Computed values

According to SCAN, hcp Ag in P63/mmc (remark: without LO-TO splitting) has a maximum zone-center phonon frequency (no LO-TO splitting) of 187 cm⁻¹.

According to PBEsol, MgO (magnesium oxide) ((001)-plane biaxial strain: +3%, cell clamped out of plane) (remark: without LO-TO splitting) has a maximum zone-center phonon frequency (no LO-TO splitting) of 402 cm⁻¹. Measurements on unstrained MgO (rocksalt, Fm-3m) find a highest zone-centre phonon of 401 cm⁻¹ (powder, IR absorption).

At the PBEsol level, SiGe5 in I-4m2 (at 3 GPa) (remark: without LO-TO splitting) shows a maximum zone-center phonon frequency (no LO-TO splitting) of 408 cm⁻¹.

At the r2SCAN level, K3ClI2 in P-3m1 ((11-20) biaxial strain, ε = +1.2%) (remark: without LO-TO splitting) shows a maximum zone-center phonon frequency (no LO-TO splitting) of 151 cm⁻¹.